Calculated properties

With PBE0@PBE, we obtain for NaLiNb₂O₆ (space group No. 146) (+1.5% biaxial strain in the (0001) plane) a calculated smallest valence-to-conduction band gap at the same k-point of 5.793 eV.
Calculations on MgZn₃O₄ (space group No. 156) (-2.4% biaxial strain in the (11-20) plane) with optB88-vdW yield a strain energy per atom of 6.699 meV atom⁻¹ and an average in-plane stress (tensile positive) of -3.501 GPa.
With PET-OMat-S (machine-learned potential), we obtain for In4GaP2Sb3 (space group R3m) (+2.4% uniaxial strain along [0001]) a strain energy per atom of 4.049 meV atom⁻¹ and a uniaxial stress (tension positive) of 1.763 GPa.
Calculations on B2NSb (space group P3m1) with rev-vdW-DF2 yield a D(E) averaged from about 0.2 eV below to about 0.2 eV above EF of 0.245 states/eV per atom.
With r2SCAN, we obtain for HfWO₅ (space group No. 31) (+2% biaxial strain in the (100) plane) a longest Hf bond length in the first coordination shell of 2.127 Å and an εzz (z normal to the (100) plane) of -1.240 %.
Calculations on rock salt yttrium arsenide (on the lattice of YP) with r2SCAN yield a calculated band gap Eg of 0.00 eV.
Calculations on Ru₂Ni (space group No. 129) with PBEsol yield a D(E) averaged from about 0.2 eV below to about 0.2 eV above EF of 1.231 states/eV per atom.
With MS2, we obtain for Cd7S6Se (space group R3m) an electron band mass of 0.13 mₑ.
With revPBE, we obtain for NiCuAl₂ (space group No. 123) (+1% biaxial strain in the (100) plane, other dimensions held) a D(E) averaged from about 0.2 eV below to about 0.2 eV above EF of 0.225 states/eV per atom and an average vF of 9.198 10⁵ m/s.
Calculations on KCu₇O₄ (space group No. 12) with PBE+D4 yield a reciprocal of the direction-averaged inverse hole effective mass of 1.033 mₑ.
With MACE-MPA-0 (machine-learned potential), we obtain for Ru3Co3Ni (space group R3m) a c44 of 112.5 GPa, a Poisson's ratio (Hill) of 0.261, a vL (polycrystal) of 6.285 km s⁻¹, a S-wave velocity of the polycrystalline material of 3.572 km s⁻¹ and an elastic Debye temperature θD of 509.3 K.
With PET-OMat-S (machine-learned potential), we obtain for ScAg₄ (space group No. 87) (at 4 GPa) a volume per atom of 17.5 Å³/atom. As measured, ScAg4 (I4/m) at ambient pressure has a volume of 17.58 Å³/atom (diffraction).
With CHGNet 0.3.0 (machine-learned potential), we obtain for Ta2O5 (space group Cmmm) (+2% uniaxial strain along [010], other dimensions held) (remark: without LO-TO splitting) an ω_max(Γ) of 765 cm⁻¹.
Calculations on V5B2Si (space group I4/mcm) (+2% uniaxial strain along [110]) with r2SCAN yield a volume per atom of 11.2 Å³/atom. As measured, unstrained V5B2Si (I4/mcm) has a volume of 11.38 Å³/atom (diffraction).
With PBE, we obtain for MgZnGe₂O₆ (space group No. 146) a volume per atom of 10.2 Å³/atom.
With SCAN, we obtain for SiGe₉ (space group No. 44) a volume per atom of 22.6 Å³/atom.